compound; symmetry; system; functional; remark; result; experiment
ordered Ta₁.₅Nb₀.₅O₅; Amm2, orthorhombic; neutral missing oxygen atom (site 1 of 6), 28-atom cell, μi = μi(pure element); PW91; doubtful: it includes the strain energy of another functional's geometry; defect formation energy 6.14 eV; -
tetragonal ZrO₂; -; -; PBEsol; -; V/N 11.1 A^3/atom; volume = 11.13 Å³/atom (diffraction)
AuZnGa; -; film, in (10-10) orientation,, around 12 Å in thickness, indices relative to the ordered structure's axes, outermost Au exchanged for Cu; r2SCAN; -; work function 4.61 eV; -
TiNbSi₄; Amm2, orthorhombic; (0 1 0) slab, slab thickness = 7.0 Å; PBE; -; work function 4.65 eV; -
TiTaC2; R-3m; V substituting for Ta, 1 in 7; rev-vdW-DF2; -; D(E) averaged from about 0.4 eV below to about 0.4 eV above EF 0.317 states/eV per atom; -
SnSi3; Fmm2; -; r2SCAN; -; B0 72 GPa; -
ordered In₀.₅Al₀.₅P; P3m1, trigonal; (11-20) slab, slab thickness = 10.0 Å; PBEsol; -; calculated minimum direct band gap 1.760 eV; In0.5Al0.5P (alloy, F-43m): smallest direct gap = 2.61 eV (film, 6e+17 carriers per cm³, p-type cladding layer in laser structure, photoreflectance)
MgZn2S3; Cc; (010) surface, 11.5 Å film; PBEsol; -; conduction band minimum below the vacuum level 2.95 eV; -